Calculated properties

formula	symmetry	expt.	method	result
Co2B	I4/mcm	volume 8.85 Å³/atom (diffraction)	DFT-PBE	V/N 8.7 Å³/atom
Mo3FeN4	P2/m	-	DFT-PBEsol	magnetic moment 0.33 μB/atom